{"formula": "orthorhombic FeMnCuNi", "sg": "Pmmm", "xc": "DFT (PBE)", "remark": "not the ground state", "formation energy from the elements [eV per atom]": 0.09}
{"formula": "cubic CoFe", "sg": "Pm-3m", "xc": "revPBE", "formation energy from the elements [eV per atom]": -0.09}
{"formula": "RbNa5S6", "sg": "Amm2", "xc": "PET-MAD-S 1.6 (machine-learned potential)", "formation energy from the elements [eV per atom]": -1.01}
{"formula": "trigonal ordered CuCl₀.₅I₀.₅", "sg": "P3m1", "xc": "PBE+D3(BJ)", "remark": "doubtful: it includes the strain energy of another functional's geometry", "formation energy from the elements [eV per atom]": -0.30}
{"formula": "Ti2Fe4InAs", "sg": "R-3m", "xc": "MACE-MPA-0 (machine-learned potential)", "formation energy from the elements [eV per atom]": -0.20}
{"formula": "hexagonal WReSe₄", "sg": "P-6m2", "xc": "rev-vdW-DF2", "formation energy from the elements [eV per atom]": -0.31}
{"formula": "tetragonal GeHgSTe", "sg": "P4/mmm", "xc": "r2SCAN meta-GGA", "formation energy from the elements [eV per atom]": 0.02}
{"formula": "cubic Na₂ReCl₆", "sg": "Fm-3m", "xc": "PET-OMat-S (machine-learned potential)", "formation energy from the elements [eV per atom]": -1.28}
{"formula": "orthorhombic SnGeSi₂O₈", "sg": "Pmmm", "xc": "DFT (PBE)", "remark": "doubtful: it includes the strain energy of another functional's geometry", "formation energy from the elements [eV per atom]": -1.82}
{"formula": "Ba3ZrTi2O9", "sg": "P4mm", "xc": "r2SCAN meta-GGA", "formation energy from the elements [eV per atom]": -3.50}
{"formula": "rhombohedral BaTiO3", "sg": "R3m", "xc": "DFT (PBEsol)", "formation energy from the elements [eV per atom]": -3.22, "experiment": "BaTiO3 (P4mm): formation enthalpy = -1660 kJ/mol (298 K, Barin's thermochemical tables)"}
{"formula": "Hf3TiC4", "sg": "Cmmm", "xc": "AM05", "formation energy from the elements [eV per atom]": -0.93}
{"formula": "rhombohedral Sc₄C₂Ge", "sg": "R3m", "xc": "rev-vdW-DF2", "formation energy from the elements [eV per atom]": -0.28}
{"formula": "hexagonal Co₆ZrSiGe₅", "sg": "P-6m2", "xc": "DFT (PBE)", "formation energy from the elements [eV per atom]": -0.27}
{"formula": "rhombohedral GdCo₁₂C₆", "sg": "R-3m", "xc": "PBE+U", "formation energy from the elements [eV per atom]": 0.05}
{"formula": "tetragonal PtNiAs", "sg": "P4/nmm", "xc": "DFT (PBEsol)", "formation energy from the elements [eV per atom]": -0.20}
{"formula": "monoclinic ordered Hf₀.₇₅Ti₀.₂₅Se₂", "sg": "C2/m", "xc": "DFT (PBE)", "remark": "doubtful: it includes the strain energy of another functional's geometry", "formation energy from the elements [eV per atom]": -1.10}
{"formula": "monoclinic In₃Ga₃PSb₅", "sg": "Cm", "xc": "PET-OMAD-S (machine-learned potential)", "formation energy from the elements [eV per atom]": -0.11}
{"formula": "cubic CdAs", "sg": "F-43m", "xc": "DFT (PBE)", "formation energy from the elements [eV per atom]": 0.18}
{"formula": "orthorhombic Ta₂O₅", "sg": "Pmmn", "xc": "SevenNet-l3i5+D3(BJ) (machine-learned potential)", "formation energy from the elements [eV per atom]": -2.82, "experiment": "Ta2O5 (β, orthorhombic): formation enthalpy = -2047.3 kJ/mol"}
{"formula": "rhombohedral PbZnSTe", "sg": "R3m", "xc": "DFT (PBEsol)", "formation energy from the elements [eV per atom]": -0.33}
{"formula": "Mo2S2SeTe", "sg": "P3m1", "xc": "r2SCAN meta-GGA", "remark": "doubtful: it includes the strain energy of another functional's geometry", "formation energy from the elements [eV per atom]": -0.69}
{"formula": "orthorhombic CdZn₃S₂Te₂", "sg": "Amm2", "case": "Imm2-ordered", "xc": "PBE+D3(BJ)", "formation energy from the elements [eV per atom]": -0.56}
{"formula": "orthorhombic Na₂Li₃MnO₄", "sg": "Aea2", "xc": "PBE+U", "formation energy from the elements [eV per atom]": -1.86}